At the r²SCAN level, the (001) surface of LiNiAu6 (space group P4/mmm) (remark: on the second side of (001), next to Au) shows a barrier to splitting gaseous H2 in r2SCAN of 0.82 eV, an energy of H2's fragments side by side in r2SCAN of 0.22 eV and a transition-state energy for splitting H2 in r2SCAN of 0.82 eV.
At the r2SCAN+rVV10 level, KBaPdTaO6 (space group Pnnm, No. 58) shows a bulk modulus of 157 GPa.
According to r²SCAN, Sc5As4S2 (space group C2/m, No. 12) has a theoretical band gap of 0.00 eV.
At the HSE level, Li2SiB12C (space group Ima2, No. 46) shows a theoretical least direct gap of 3.48 eV.
According to r²SCAN, Hg2Zn33IrTe36 (space group Pmm2) has a largest atomic moment of 0.89 μB, a magnetisation of 0.00 T and a lead of parallel spins over the best other order of -112 meV per magnetic atom.
Experiment gives Ti5Te4 (I4/m) a volume of 21.65 Å³/atom (diffraction). According to r²SCAN, titanium telluride (Ti5Te4) (space group I4/m, No. 87) has a volume of 23.2 Å³ per atom.
At the HSE level, grossular (Ca3Al2Si3O12) shows a theoretical band gap of 7.07 eV.
According to r2SCAN+rVV10, barium mercury selenide (BaHgSe) (space group P6_3/mmc, No. 194) has a density of 7.46 g/cm³, an energy above competing phases of 99 meV/atom and a cohesive energy of 3.39 eV/atom.
At the HSE level, Mo4As3S8 (space group P-3, No. 147) shows a theoretical least direct gap of 1.95 eV and a theoretical band gap with spin-orbit coupling of 1.10 eV.
At the r²SCAN level, the Y-Hf-Zn compound Y3HfZn10 (space group Immm, No. 71) shows a formation energy of -0.35 eV per atom.
At the r2SCAN+U level, La2TiVO6 (space group P21/c) shows a density of 6.32 g/cm³ and an energy above competing phases of -33 meV/atom.
At the r²SCAN level, a (0 1 0)-oriented surface of Sr-Cu-Al compound SrCu4Al (space group Cmmm, No. 65) shows a surface energy of 1.11 J/m².
At the r²SCAN level, calcium titanium tin oxide (Ca4TiSn3O12) (space group R3c, No. 161) shows a formation energy of -2.70 eV per atom.
At the r2SCAN+rVV10 level, Mg3Al2Si3N8 (space group P2_1, No. 4) shows a density of 3.19 g/cm³, an energy above competing phases of 69 meV/atom and a cohesive energy of 5.53 eV/atom.
According to r²SCAN, Cu at infinite dilution in PrB2C2 (space group P4/mbm, No. 127) has a heat of solution of Cu of 2.44 eV, a heat of solution of Cu at saturation of 2.44 eV, a change of volume by one atom of Cu of -1.4 Å³ and an excess of the heat at saturation over that from the element of 0.00 eV.
Experimentally, BaZrO3 (Pm-3m) has a density of 6.26 g/cm³ (pycnometry). At the r²SCAN level, barium zirconium oxide (BaZrO3) (space group I4/mcm, No. 140) shows a density of 6.18 g/cm³, an energy above competing phases of -52 meV/atom and a cohesive energy of 6.85 eV/atom.
At the r²SCAN level, a (1 1 3)-oriented surface of Hf-Zn-Ga compound Hf4ZnGa11 (space group P4mm, No. 99) shows a surface energy of 1.28 J/m².
According to r²SCAN, NdCdAsO (space group R-3m, No. 166) (remark: 4f moments left out) has a magnetic moment of 0.00 μB per atom.
At the r²SCAN level, a (1 0 0)-oriented surface of zinc beryllium telluride (ZnBeTe2) (space group Pmc2_1, No. 26) shows a surface energy of 0.31 J/m².
At the r²SCAN level, Cd2Ta2O7 (space group Fd-3m) shows an electronic permittivity by r2SCAN of 5.14.
According to a calculation of Ce³⁺'s light (r2SCAN+U ΔSCF and a learned potential's force constants), Sr3(BO3)2 (space group R-3c, No. 167) has a width of each of Ce³⁺'s two emission bands at 300 K of 266 meV.
According to r²SCAN, Mg12Pt9Zn4 (space group F-43m) has a magnetic moment of 0.00 μB per atom.
Experiment gives Mg3As2 (Pn-3m) a volume of 22.70 Å³/atom (diffraction). According to r2SCAN+rVV10, beta-Mg3As2 (space group P-3m1) (no spin) has a volume of 21.0 Å³ per atom.
According to r²SCAN, CsTi12Mo3C12O6 (space group P-62m, No. 189) has an energy above competing phases of 21 meV/atom and a states at Fermi level of 0.25 per eV per atom.